DFT results

In the lab, PbBi2Te4 (R-3m) shows a formation enthalpy of -150 kJ/mol. At the r²SCAN+rVV10 level, rucklidgeite (PbBi2Te4) [R-3m, #166] shows a ΔH_f of -0.33 eV atom⁻¹. At the PBE+U level, Cr2TiNbO8 [Imm2] shows a ΔH_f of -2.70 eV atom⁻¹. Measurements on CsCdBr3 (P63/mmc) find a formation enthalpy of -743 kJ/mol (powder, 298.1 K, solution calorimetry). At the HSE level, CsNiCl3-type cesium cadmium tribromide shows a ΔH_f of -1.42 eV atom⁻¹. At the HSE level, MgH2 [Pnma] shows a computed band gap E_g of 2.78 eV. At the G₀W₀@r²SCAN level, cubic cobalt(I) chloride [Fm-3m, #225] (start: r²SCAN) shows a r2SCAN+G0W0 band gap of 1.52 eV, a minimum spin-conserving direct band gap (r2SCAN+G0W0) of 1.82 eV, an exchange splitting of the conduction band minimum from G0W0 on top of r2SCAN of 0.00 eV and a spin splitting ΔE_VBM (G₀W₀/r²SCAN) of 0.00 eV. According to GGA-PBE, monoclinic Y2HgF7 [C2/m, #12] has a ΔH_f of -3.48 eV atom⁻¹. According to r²SCAN+rVV10, TiVO4 [Cmc21] has a mean atomic volume of 11.6 Å³ per atom. At the r²SCAN+rVV10 level, rhombohedral Ba2Pt [R-3m, #166] shows a ΔH_f of -0.67 eV atom⁻¹. At the r²SCAN level, rhombohedral Hf2Cu5In [R-3m, #166] shows a ρ of 10.97 g/cc, an energy above the lowest-energy combination of other phases of 39 meV/atom, a crystal binding energy relative to isolated atoms of 4.48 eV atom⁻¹ and an electronic density of states at the Fermi level N(E_F) of 0.35 per eV per atom. According to GGA-PBE, cubic CaGdMg2 [Fm-3m, #225] has a ρ of 3.44 g/cc, an energy above the lowest-energy combination of other phases of 15 meV/atom, a crystal binding energy relative to isolated atoms of 2.23 eV atom⁻¹ and an electronic density of states at the Fermi level N(E_F) of 0.84 per eV per atom. According to r²SCAN+rVV10, trigonal FeVI [P-3m1, #164] has a net magnetic moment μ of 0.25 μ_B/atom. According to r²SCAN, tetragonal RbAgSe [P4/nmm, #129] has a computed direct band gap of 0.97 eV.